{"formula": "nickel subsulfide", "sg": "Cmcm", "xc": "HSE06 hybrid DFT", "calculated band gap [eV]": 0.00, "measured": "Ni3S2 (R32): band gap = 0 eV (a metal, no gap)"}
{"formula": "Mn₂BaPN", "sg": "Cmcm", "xc": "r2SCAN meta-GGA", "magnitude of the Mn quadrupole coupling constant [MHz]": 46.7, "Mn NQR frequency ν_NQR (highest line) [MHz]": 13.7, "electric field gradient V_zz at P [×10²¹ V/m²]": -0.88, "EFG asymmetry parameter η at the P site": 0.99, "electric field gradient V_zz at N [×10²¹ V/m²]": 0.128, "EFG asymmetry parameter η at the N site": 0.12}